Simulation summary

We ran MGGAC on NiPt₃ [No. 166] (remark: doubtful) and found that its net moment is 0.42 μB/atom. When unstrained FeB (Pnma) is measured, the saturation moment per atom is 0.549 μB (powder, magnetometry). When FeB [No. 63] (+1.2% biaxial strain in the (001) plane) is calculated with r²SCAN, the net moment is 0.98 μB/atom. We ran HSE on HfMoNi₂Ge₄ [No. 99] and found that its net moment is 0.17 μB/atom. We ran LDA on TiV₂S₄Se₂ [No. 164] (on the lattice of TiSn2S4Se2) and found that its net moment is 0.24 μB/atom. We ran LDA (VWN) on MgMnPt2 [Pmmm] and found that its net moment is 0.00 μB/atom. When B1 CrC is calculated with optB88-vdW, the net moment is 0.66 μB/atom. We ran rSCAN on Co₈Al₃C [No. 89] and found that its net moment is 0.92 μB/atom. We ran r²SCAN on Cd₃HgMn₂Te₆ [No. 156] (remark: not the ground state) and found that its net moment is 0.83 μB/atom. When BaCrNiAs₂ [No. 119] is calculated with LAK (remark: doubtful), the net moment is 0.40 μB/atom. When LaTi2Ga2 [I4/mmm] (on the lattice of LaSc2Ga2) is calculated with HSE, the net moment is 0.60 μB/atom. We ran GAM on BaSrLaRuO₆ [No. 146] (remark: not the ground state) and found that its net moment is 0.30 μB/atom. When V₂ZnPd₅ [No. 139] is calculated with WC, the net moment is 0.54 μB/atom. We ran MS0 on Pr₂Zr₂O₅S₂ [No. 139] and found that its net moment is 0.36 μB/atom. We ran HSE on K₂MoF₅ [No. 123] (remark: not the ground state; doubtful: two programs disagree under PBEsol) and found that its net moment is 0.38 μB/atom. We ran GGA-PBEsol on CrRh₅ [No. 65] and found that its net moment is 0.12 μB/atom. When FePtAgNi₅ [No. 123] is calculated with GGA-PBEsol, the net moment is 0.77 μB/atom.